Computed values

PET-OMAD-S (machine-learned potential) predicts that TaOsAgZn (space group P4mm, no. 99) (under an applied pressure of 8 GPa) has a mean atomic volume of 14.8 Å³ per atom.

r²SCAN gives MgIr<sub>2</sub>Al (space group Fm-3m, no. 225) a mean atomic volume of 13.9 Å³ per atom.

PBE gives Ti<sub>6</sub>TaVC<sub>4</sub> (space group Cm, no. 8) (under an applied pressure of 3 GPa) a mean atomic volume of 12.9 Å³ per atom.

PET-OMAD-S (machine-learned potential) predicts that InYB2N4 (space group Pmm2) has a mean atomic volume of 10.8 Å³ per atom.

Experimentally, Co (Fm-3m) has a volume of 11.13 Å³/atom (diffraction). r²SCAN gives cobalt (Co) (space group Fm-3m, no. 225) a mean atomic volume of 10.9 Å³ per atom.

PBEsol predicts that Cd<sub>5</sub>Zn<sub>2</sub>SSe<sub>6</sub> (space group R3m, no. 160) (ε<sub>biax</sub> = +1.5% in the (10-10) plane) has a mean atomic volume of 26.3 Å³ per atom.

In the lab, unstrained WN (P-6m2) shows a volume of 10.23 Å³/atom (diffraction). PBE gives δ-tungsten mononitride (ε<sub>biax</sub> = -1.2% in the (0001) plane) a mean atomic volume of 10.2 Å³ per atom.

Measurements on SbO2 (Pna21) find a volume of 12.83 Å³/atom (diffraction). r²SCAN gives diantimony tetroxide (SbO<sub>2</sub>) (space group I4<sub>1</sub>/amd, no. 141) a mean atomic volume of 15.3 Å³ per atom.

SevenNet-0 (machine-learned potential) predicts that Pb2ZrTiO6 (space group P4/mmm) has a mean atomic volume of 13.8 Å³ per atom.

GFN1-xTB (tight binding) gives Sn<sub>7</sub>C (space group P3m1, no. 156) a mean atomic volume of 28.3 Å³ per atom.

PBE+D3(BJ) predicts that HfSnP<sub>2</sub>I<sub>2</sub> (space group Pm, no. 6) (ε<sub>biax</sub> = -3% in the (100) plane) has a mean atomic volume of 26.7 Å³ per atom.

r²SCAN gives L12 Co<sub>3</sub>Pt (under an applied pressure of 20 GPa) a mean atomic volume of 11.3 Å³ per atom.

PBEsol predicts that MgZn<sub>5</sub>O<sub>6</sub> (space group Cm, no. 8) (uniaxial strain ε = -3% along [100]) has a mean atomic volume of 11.7 Å³ per atom.

PBEsol gives Li2PtPdZn4 (space group R-3m) (-1% uniaxial strain along [11-20]) a mean atomic volume of 13.3 Å³ per atom.

PBE gives PrMn<sub>4</sub>Al<sub>8</sub> (space group I4/mmm, no. 139) a mean atomic volume of 15.6 Å³ per atom.

PBE predicts that CuGaO4Si (space group No. 9) ((001) plane strained biaxially by +0.5%) has a mean atomic volume of 11.9 Å³ per atom.

Experiment gives unstrained TiCu (P4/nmm) a volume of 14.22 Å³/atom (diffraction). PET-OMat-S (machine-learned potential) predicts that γ-TiCu (ε<sub>biax</sub> = +1.5% in the (110) plane) has a mean atomic volume of 14.6 Å³ per atom.

GFN1-xTB (tight binding) gives AlB<sub>7</sub>N<sub>8</sub> (space group Imm2, no. 44) (remark: doubtful: it relaxed to a cell whose proportions differ from the given one's by over 8%) a mean atomic volume of 10.6 Å³ per atom.

PBE predicts that Pb<sub>2</sub>FeNbO<sub>6</sub> (space group Amm2, no. 38) has a mean atomic volume of 13.4 Å³ per atom.

As measured, unstrained NiAl (Pm-3m) has a volume of 11.96 Å³/atom (diffraction). PBEsol predicts that B2 nickel monoaluminide (ε<sub>biax</sub> = -1.5% in the (111) plane) has a mean atomic volume of 11.5 Å³ per atom.

GFN1-xTB (tight binding) gives Ge3Si (space group P3m1) a mean atomic volume of 23.7 Å³ per atom.

r²SCAN gives RuNiAl<sub>4</sub> (space group R-3m, no. 166) a mean atomic volume of 15.8 Å³ per atom.

In experiments on GeTe (Fm-3m) at ambient pressure, the volume is 27.16 Å³/atom (diffraction). r²SCAN gives cubic germanium monotelluride (under an applied pressure of 4 GPa) a mean atomic volume of 24.7 Å³ per atom.

PBEsol gives ordered Ga<sub>0.5</sub>Al<sub>0.5</sub>N (space group Pmn2<sub>1</sub>, no. 31) (ε<sub>biax</sub> = +1.5% in the (100) plane) a mean atomic volume of 11.1 Å³ per atom.